{"formula": "Pb4Hf3TeO13", "sg": "R3m", "xc": "r2SCAN", "atomic volume [A^3/atom]": 14.6}
{"formula": "Sr4NdMn5O15", "sg": "C2/m", "xc": "r2SCAN", "atomic volume [A^3/atom]": 11.0}
{"formula": "NiAs-type TiSe", "sg": "P63/mmc", "xc": "r2SCAN", "atomic volume [A^3/atom]": 18.1, "expt.": "volume 17.06 Å³/atom (diffraction)"}
{"formula": "MgInCl3", "sg": "P63/mmc, hexagonal", "xc": "r2SCAN+rVV10", "atomic volume [A^3/atom]": 24.9}
{"formula": "TiCo7", "sg": "Fm-3m", "xc": "PBEsol", "atomic volume [A^3/atom]": 10.8}
{"formula": "Hf2BN", "sg": "Cmcm, orthorhombic", "xc": "r2SCAN", "atomic volume [A^3/atom]": 12.3}
{"formula": "In3CrF6", "sg": "Pnnm", "xc": "r2SCAN+U", "atomic volume [A^3/atom]": 17.9}
{"formula": "CaAl4Si2O10(OH)2", "sg": "Cc, monoclinic", "xc": "r2SCAN", "atomic volume [A^3/atom]": 10.2}